{"compound": "ZnLa₂P₂Te", "space_group": "P6̄m2, no. 187", "method": "DFT-PBE", "calculated E_g (direct) [eV]": 1.588}
{"compound": "CaMgH₄", "space_group": "P2₁/m, no. 11", "method": "HSE06@PBE", "calculated E_g (direct) [eV]": 4.266}
{"compound": "In₅NP₃As", "space_group": "Imm2, no. 44", "system": "(010)-oriented surface, 4.1 Å thick film", "method": "hybrid DFT (HSE06)", "calculated E_g (direct) [eV]": 1.240}
{"compound": "InAl₂P₃", "system": "slab model of the (010) surface, ~12 Å thick ({110} of the parent cubic lattice)", "method": "HSE06@PBE", "calculated E_g (direct) [eV]": 2.474}
{"compound": "La₂GaAlO₆", "space_group": "I4/m, no. 87", "system": "(100)-oriented surface, 10.8 Å thick film", "method": "revPBE+D3(BJ)", "calculated E_g (direct) [eV]": 3.435}
{"compound": "HfZrO₄", "space_group": "Pc, no. 7", "system": "(010)-oriented surface, 5.0 Å thick film", "method": "DFT-PBEsol", "calculated E_g (direct) [eV]": 3.514}
{"compound": "HfO₂", "space_group": "P3̄m1, no. 164", "method": "HSE06@PBE", "calculated E_g (direct) [eV]": 6.757, "expt.": "HfO2 (monoclinic, P21/c): smallest direct gap 5.61 eV (powder, 300 K, diffuse reflectance)"}
{"compound": "Sb4SeTe5", "space_group": "P2/m", "system": "sheet, 3 layers", "method": "RPBE+D3", "calculated E_g (direct) [eV]": 0.393}
{"compound": "Ge₂SSe", "space_group": "P2₁/m, no. 11", "system": "two-dimensional structure, 3 monolayers", "method": "DFT-PBE", "calculated E_g (direct) [eV]": 1.176, "expt.": "bulk Ge2SSe (alloy, Pnma): smallest direct gap 1.38 eV (polarised absorption and photoreflectance)"}
{"compound": "Li₃As", "space_group": "Fm3̄m, no. 225", "system": "(110)-oriented surface, 6.5 Å thick film", "method": "HSE03", "calculated E_g (direct) [eV]": 1.154}
{"compound": "CdMgTe₂", "space_group": "P3m1, no. 156", "method": "DFT-PBEsol", "calculated E_g (direct) [eV]": 1.289}
{"compound": "Na2BrCl", "space_group": "P4/mmm", "system": "(110) surface, 14.4 Å film", "method": "PBE0@PBE", "calculated E_g (direct) [eV]": 6.600}
{"compound": "Mg₅S₃Se₂", "space_group": "R3m, no. 160", "system": "(112̄0)-oriented surface, 4.1 Å thick film", "method": "DFT-PBE", "calculated E_g (direct) [eV]": 2.946}
{"compound": "MgCdZn2O4", "space_group": "Amm2", "system": "(010) surface, 8.0 Å film", "method": "DFT (r2SCAN)", "remark": "doubtful: the gap is so narrow that the bands may be crossed or inverted", "calculated E_g (direct) [eV]": 0.017}
{"compound": "KNaSe", "space_group": "F4̄3m, no. 216", "system": "(110)-oriented surface, 12.9 Å thick film", "method": "DFT-PBE", "calculated E_g (direct) [eV]": 1.976}
{"compound": "RbInTe₂", "space_group": "I4/mcm, no. 140", "method": "DFT (r2SCAN)", "calculated E_g (direct) [eV]": 1.719}
{"compound": "1T-SnSSe", "system": "two-dimensional structure, 2 monolayers", "method": "HSE06@PBE", "calculated E_g (direct) [eV]": 1.870}
{"compound": "TiO₂", "system": "slab model of the (001) surface, thickness ≈ 14 Å", "method": "hybrid DFT (HSE06)", "calculated E_g (direct) [eV]": 4.233}
{"compound": "14H-CdI₂", "system": "two-dimensional structure, 3 monolayers", "method": "HSE06@PBE", "calculated E_g (direct) [eV]": 3.362, "expt.": "CdI2 (P63mc): smallest direct gap 3.8 eV (at an unstated temperature, by optical reflectivity, on a single crystal)"}
{"compound": "Ga₂AlP₂As", "space_group": "P3m1, no. 156", "method": "RPBE", "calculated E_g (direct) [eV]": 1.515}
{"compound": "ScInN₂", "space_group": "R3̄m, no. 166", "system": "(112̄0)-oriented surface, 6.5 Å thick film", "method": "DFT-PBE", "remark": "doubtful: the gap is so narrow that the bands may be crossed or inverted", "calculated E_g (direct) [eV]": 0.129}
{"compound": "YScCl₆", "space_group": "R3, no. 146", "method": "hybrid DFT (HSE06)", "calculated E_g (direct) [eV]": 5.691}
{"compound": "InTe", "space_group": "I4/mcm, no. 140", "system": "(101)-oriented surface, 5.4 Å thick film", "method": "HSEsol", "calculated E_g (direct) [eV]": 1.015, "expt.": "bulk InTe (I4/mcm): band gap 0.22 eV (polycrystal, optical absorption)"}
{"compound": "θ-Al₂O₃", "space_group": "C2/m, no. 12", "system": "(100)-oriented surface, 22.9 Å thick film", "method": "HSE06@PBE", "calculated E_g (direct) [eV]": 6.351, "expt.": "bulk Al2O3 (α (corundum), R-3c): band gap 9.0 eV (approximate value)"}
{"compound": "tetragonal SiS₂", "space_group": "I4̄2d, no. 122", "system": "(110)-oriented surface, 11.7 Å thick film", "method": "HSEsol", "calculated E_g (direct) [eV]": 3.464}
{"compound": "SnSiC2", "space_group": "R3m", "system": "(11-20) surface, 10.0 Å film", "method": "DFT (r2SCAN)", "calculated E_g (direct) [eV]": 0.864}
{"compound": "beta-GaS", "system": "two-dimensional structure, 3 monolayers", "method": "HSE06@PBE", "calculated E_g (direct) [eV]": 2.860, "expt.": "bulk GaS (P63/mmc): smallest direct gap 2.8 eV (298 K, approximate one-photon absorption edge)"}
{"compound": "B₂NP", "space_group": "R3m, no. 160", "system": "(112̄0)-oriented surface, 8.7 Å thick film", "method": "HSEsol", "calculated E_g (direct) [eV]": 1.865}
{"compound": "BeTe", "space_group": "F-43m", "method": "DFT-PBEsol", "calculated E_g (direct) [eV]": 3.593, "expt.": "smallest direct gap 4.2 eV"}
{"compound": "MoSeTe", "space_group": "P3̄m1, no. 164", "system": "two-dimensional structure, 3 monolayers", "method": "PBE+D3(BJ)", "calculated E_g (direct) [eV]": 1.299}
{"compound": "Nb₂O₅", "space_group": "Pmmn, no. 59", "system": "(010)-oriented surface, 6.4 Å thick film", "method": "HSE06@PBE", "calculated E_g (direct) [eV]": 4.821, "expt.": "bulk Nb2O5 (orthorhombic, Pbam): band gap 3.5 eV"}
{"compound": "Ga₃AlPAs₃", "space_group": "Cm, no. 8", "system": "(010)-oriented surface, 4.0 Å thick film", "method": "HSE06@PBE", "calculated E_g (direct) [eV]": 2.615}